First-principles data

- cubic perovskite CoO₃Sr (#221): LAK theoretical band gap 0.0 eV
- ZnCdSn2O6 (Cm), -2.25% uniaxial strain along [001]: PBE0@PBE theoretical band gap 3.2 eV
- ordered GaTe₀.₅Se₀.₅, two-dimensional crystal, +2% uniaxial strain along a shortest lattice vector: PET-OMat-S (machine-learned potential) (remark: without LO-TO splitting) top zone-centre optical mode 274 cm^-1
- Sr2HfPbO6 (P4/mmm): DFT (PBE) theoretical minimum vertical band gap 1.719 eV
- MnN₃Th₂ (#12): HSE06 hybrid DFT theoretical band gap 0.0 eV
- AuAlGa (F-43m): DFT-LDA K0 115 GPa
- CsRbNaScF6 (P42/mmc): rev-vdW-DF2 E_form -3.4 eV per atom
- Bi₂O₆W (#64): PET-MAD-S 1.6 (machine-learned potential) V/N 13 A^3/atom [observed: Bi2O6W (Pca21): volume = 13.53 Å³/atom (296 K, diffraction)]
- BaHf₂O₆Sr (#38): WC theoretical band gap 3.7 eV
- TaWAs2Cl2 (P-6m2), at 8 GPa: DFT-LDA average DOS within approximately ±0.2 eV of the Fermi level 0.481 states/eV per atom
- O₆Pb₂TiZr (#38): DFT (PBE) lattice constant a 4.014 Å, cell parameter along the b axis 8.008 Å, c-axis length 8.929 Å, volumetric mass density 7.516 g/cc, average nearest-neighbour interatomic distance 2.033 Å
- Cd₅SSe₂Te₂ (#44): r2SCAN meta-GGA lattice constant a 4.439 Å, cell parameter along the b axis 4.440 Å, c-axis length 31.02 Å, volumetric mass density 5.471 g/cc, average nearest-neighbour interatomic distance 2.676 Å
- Ga2AsBi (R3m): DFT (PBEsol) average DOS within approximately ±0.2 eV of the Fermi level 0.138 states/eV per atom
- CoMn₂Ni (#47), at 8 GPa: DFT (PBEsol) V/N 10 A^3/atom
- O₃SnZn (#8): DFT (PBEsol) E_form -1.5 eV per atom
- GeSi3O8 (C2/m): r²SCAN+rVV10 (remark: doubtful: it includes the strain energy of another functional's geometry) E_form -2.7 eV per atom
- Ag₃LiO₂ (#72), +3.38% shear strain between [010] and [001]: DFT (PBE) theoretical minimum vertical band gap 0.847 eV
- NbO₂ (#141), +1.5% uniaxial strain along [001]: DFT (PBEsol) V/N 12 A^3/atom [observed: unstrained NbO2 (I41/a): volume = 11.72 Å³/atom (diffraction)]
- Co₇W (#25): r2SCAN meta-GGA total magnetic moment per atom 1.4 μ_B/atom
- CGePb₆ (#6): DFT (PBEsol) volumetric mass density 9.993 g/cc, average nearest-neighbour interatomic distance 2.563 Å, lattice constant a 6.818 Å, cell parameter along the b axis 3.544 Å, c-axis length 9.574 Å, conventional unit cell angle β 107.5 deg
- N₂ScTi (#123), at 15 GPa: PET-OMat-S (machine-learned potential) V/N 10 A^3/atom
- C₆HfSi₅ (#156): DFT (PBEsol) hole effective mass (harmonic mean over directions) 0.775 m_e
- CuNi₃ (#65): DFT (PBE) average DOS within approximately ±0.2 eV of the Fermi level 1.278 states/eV per atom, average vF 2.364 10⁵ m/s, spin polarisation in the vicinity of the Fermi level -64.15 %, largest on-site spin moment 0.524 Bohr magnetons
- MoN₄Zr₃ (#187): r2SCAN meta-GGA theoretical band gap 0.0 eV
- GePt (#119): DFT (PBEsol) volumetric mass density 13.27 g/cc, average nearest-neighbour interatomic distance 2.553 Å, lattice constant a 4.915 Å, c-axis length 2.773 Å, average distance from the Pt site to its 6 nearest neighbors 2.627 Å
- SiTaTi (#46): r2SCAN meta-GGA V/N 16 A^3/atom
- O₅SbTa (#10): DFT (PBEsol) E_form -2.1 eV per atom
- Al₃Cu₄Ru₃ (#6): DFT-LDA average DOS within approximately ±0.2 eV of the Fermi level 0.491 states/eV per atom
- Si₂Sn (#225): MACE-MPA-0 (machine-learned potential) V/N 22 A^3/atom
- m-HfO₂, +3% uniaxial strain along [010]: DFT (PBE) elastic strain energy 8.529 meV per atom, axial stress under uniaxial loading (tensile positive) 8.132 GPa
- ReS₂SnTe₂ (#44): LAK average DOS within approximately ±0.4 eV of the Fermi level 0.282 states/eV per atom
- AsGa₄P₂Sb (#25): DFT (PBE) transverse wave speed cT in a polycrystalline solid 2.953 km s⁻¹, θD from the mean sound velocity 339.4 K